First-principles data

Task: estimate the PBEsol result for half-Heusler TiNiGe (F-43m).
Answer: energy of formation -0.74 eV per atom

Task: estimate the r2SCAN result for GaCo₃FeTi₂Ge (Cmme).
Answer: energy of formation -0.44 eV per atom

Task: estimate the HSE06 result for Sr2AlSi2O6N (P-421m).
Answer: theoretical band gap 5.53 eV

Q: What does r2SCAN give for V₅Mg₄O₉ (P3̄1m)?
A: The net moment is 0.00 μB per atom.

Q: What does r2SCAN give for Rh3S8 (R-3)?
A: The bulk modulus is 108 GPa.

Task: estimate the r2SCAN result for CdGeO₃ perovskite (Pnma).
Answer: net moment 0.00 μB per atom

Q: What does r2SCAN give for Cd₂Cu₉La (P6₃/mmc)?
A: The net moment is 0.00 μB per atom.

Task: estimate the r²SCAN+rVV10 result for SrPbTe2 (I41/amd).
Answer: net moment 0.00 μB per atom

Q: What does r2SCAN give for V₇Nd₈SiO₃₂ (Pmm2)?
A: The volume is 14.4 Å³ per atom.

Q: What does r2SCAN give for Os₄Ta₃Li (I4/mmm)?
A: The theoretical band gap is 0.00 eV.

Task: estimate the r2SCAN result for MnLi₁₄O₈H (Cm).
Answer: net moment 0.00 μB per atom

Q: What does r²SCAN+rVV10 give for Na2Li4VSbS8 (P-4m2)?
A: The energy of formation is -1.01 eV per atom.

Task: estimate the r2SCAN result for the (10-10) surface of MoN (P63/mmc).
Answer: work function 4.82 eV
When MoN (phase not stated) is measured, the work function is 5.33 eV (capacitor top electrode material).

Q: What does r2SCAN give for BaO (I4₁md)?
A: The energy of formation is -2.61 eV per atom.
In the lab, BaO (Fm-3m) shows a formation enthalpy of -548 kJ/mol (quoted experimental value).

Q: What does r²SCAN+U give for Ni₃₁GeO₃₂ (Pm3̄m)?
A: The theoretical band gap with spin-orbit coupling is 1.37 eV.

Task: estimate the r2SCAN result for WTiO₄ (I4₁md).
Answer: energy of formation -2.64 eV per atom